Benchmark for cubic K2TeBr6

### Volume
| source | value | notes |
|---|---|---|
| PET-MAD-S 1.6 (machine-learned potential) | 34.43 Å³/atom | calculated |
| MACE-MPA-0+D3(BJ) (machine-learned potential) | 34.14 Å³/atom | calculated |
| vdW-DF-cx | 33.64 Å³/atom | calculated |
| PBEsol | 33.33 Å³/atom | calculated |
| r2SCAN+rVV10 | 33.27 Å³/atom | calculated |
| PET-OMAD-S (machine-learned potential) | 33.34 Å³/atom | calculated |
| r²SCAN | 34.6 Å³/atom | calculated |
| HSE06 | 35.7 Å³/atom | calculated |
| MACE-MPA-0 (machine-learned potential) | 37.03 Å³/atom | calculated |
| PBE | 36.54 Å³/atom | calculated |
| experiment | 34.47 Å³/atom | diffraction |

### Lattice constant a
| source | value | notes |
|---|---|---|
| HSE06 | 10.87 Å | calculated |
| r²SCAN | 10.76 Å | calculated |
| PBE | 10.96 Å | calculated |
| experiment | 10.746 Å | diffraction |